Task: estimate the r2SCAN result for Th2PbBi (R-3m).
Answer: energy of formation -0.6 eV/atom

Q: What does r2SCAN give for LaInSb2 (I4_1/amd)?
A: The calculated band gap is 0.0 eV.

Task: estimate the r2SCAN+rVV10 result for MgZrNi2Bi2 (I-42d).
Answer: volume 20 Å³/atom

Task: estimate the HSE06 result for zinc tungstate (P2/c).
Answer: static permittivity 18
Measurements on it find a static permittivity of 15 (microwave permittivity).

Task: estimate the r2SCAN result for vacancy-ordered double perovskite cesium chloroplatinate (Fm-3m).
Answer: density 4.05 g/cm³, energy above competing phases -200 meV/atom and cohesive energy 3.17 eV/atom
Experiment gives it a density of 4.197 g/cm³.

Q: What does HSE06 give for pyrite-type zinc disulfide?
A: The calculated least direct gap is 2.86 eV.

Task: estimate the r2SCAN result for Tc2Al (I4/mmm).
Answer: depth of absorption at 30.4 nm by TDDFT 29.5 nm, depth of absorption at 58.4 nm by TDDFT 6.8 nm, reflectance at 30.4 nm by TDDFT 0.17 % and reflectance at 58.4 nm by TDDFT 23.3 %

Task: estimate the r2SCAN result for ZrNiPt2 (Cmcm).
Answer: volume 15 Å³/atom

Task: estimate the r2SCAN+rVV10 result for Ta3Te2 (P4/nmm).
Answer: density 11.79 g/cm³, energy above competing phases 89 meV/atom, cohesive energy 6.21 eV/atom and states at Fermi level 0.74 per eV per atom

Q: What does r2SCAN give for Mg2OsH6 (R-3)?
A: The net moment is 0.0 μB/atom.

Task: estimate the r2SCAN+rVV10 result for HgCdS2 (C2/c).
Answer: energy of formation -0.5 eV/atom

Task: estimate the HSE06 result for beta-gallium(III) selenide (Cc).
Answer: energy of formation -0.7 eV/atom
Experimentally, Ga2Se3 (phase not stated) has a formation enthalpy of -406 kJ/mol (298 K, emf cell).

Task: estimate the HSE06 result for FeTiS (F-43m).
Answer: volume 13 Å³/atom

Q: What does linear response in PBEsol give for Zr6RuPb2 (P-62m)?
A: The electron-phonon coupling λ is 0.88.

Task: estimate the r2SCAN+rVV10 result for SrRuN (P42/mmc).
Answer: volume 18 Å³/atom

Q: What does r2SCAN give for Nb2MoO7 (I-4m2)?
A: The density is 4.83 g/cm³, the cohesive energy is 6.40 eV/atom and the states at Fermi level is 0.105 per eV per atom.